Computed values

crystal & symmetry & case & functional & remark & result & measured \\
\hline
rhombohedral lanthanum aluminum oxide & R$\bar{3}$c, rhombohedral & uniaxial [0001] strain of -0.8% & PET-OMAD-S (machine-learned potential) & - & mean atomic volume 10.9 Å³/atom & unstrained LaAlO3 (R-3c): volume 10.85 Å³/atom (diffraction) \\
ScGaAl$_2$N$_4$ & Pm, monoclinic & 8 GPa & r2SCAN meta-GGA & - & calculated electronic band gap 3.67 eV & - \\
NaCd$_2$GaSe$_4$ & I$\bar{4}$, tetragonal & - & DD-r²SCANH & - & calculated E$_g$^dir 2.404 eV & - \\
SrBi$_2$O$_6$ & P$\bar{3}$1m, trigonal & 12 GPa & r2SCAN meta-GGA & - & cell parameter a 5.491 angstrom; cell parameter along the c axis 4.876 angstrom; theoretical density 7.845 g cm⁻³; average nearest-neighbour interatomic distance 2.116 angstrom; min. O–1NN distance 2.078 angstrom; largest O–ligand distance in the first coordination shell 2.078 angstrom & SrBi2O6 (P-31m) at ambient pressure: a = 5.541, c = 5.34 Å (diffraction) \\
Ca2TiPtO6 & I4/m & - & DFT (PBEsol) & doubtful & low-frequency dielectric constant 36.9 & - \\
BaMn$_2$PAs & I4mm, tetragonal & - & DFT-LDA & - & net spin moment 0.55 μ_B/atom & - \\
CoSn$_2$ (cobalt distannide) & I4/mcm, tetragonal & [100] axis strained by +2.4%, remaining dimensions unchanged & PET-OMat-S (machine-learned potential) & - & lowest ω$_{opt}$(Γ) (< 0 if imaginary) 92.86 cm-1 & - \\
InAl3P3Bi & P3m1 & at 3 GPa & HSE06 hybrid DFT & - & lowest ω$_{opt}$(Γ) (< 0 if imaginary) 37.52 cm-1 & - \\